{"compound": "ordered HgSe0.25Te0.75", "space_group": "P3m1, trigonal", "system": "on the lattice of Cd4SeTe3", "method": "PBEsol", "remark": "without LO-TO splitting", "highest Γ-point phonon frequency [cm-1]": 164}
{"compound": "Al4N5Y", "space_group": "C2/m, monoclinic", "method": "PBEsol", "average electron effective mass [m_e]": 0.49}
{"compound": "ordered Ge0.5Si0.5O2", "space_group": "F-43m, cubic", "method": "HSE06@PBE", "theoretical lowest direct band-gap energy E_dir [eV]": 6.036}
{"compound": "Br2CaIRb", "space_group": "Pmma, orthorhombic", "method": "PET-OMat-S+D3(BJ) (machine-learned potential)", "volume [Å³/atom]": 39}
{"compound": "Ge2S5SbSc", "system": "two-dimensional structure, +1% biaxial strain in its plane", "method": "PBE", "remark": "doubtful", "valence band maximum below the vacuum level [eV]": 6.5}
{"compound": "Co3NiCu4", "space_group": "C2", "system": "+1% biaxial strain in the (100) plane, other dimensions held", "method": "PBEsol", "magnetic moment per atom [Bohr magnetons per atom]": 0.6}
{"compound": "palladosilicide (Pd2Si)", "method": "r2SCAN", "volume [Å³/atom]": 14, "experiment": "volume = 13.94 Å³/atom (diffraction)"}
{"compound": "calcite-type BO3Sc", "space_group": "R-3c, rhombohedral", "system": "+3.6% biaxial strain in the (0001) plane, other dimensions held", "method": "MACE-MPA-0 (machine-learned potential)", "strain energy per atom [meV atom⁻¹]": 33.49, "mean in-plane stress σ_∥ (positive = tensile) [GPa]": 13.17}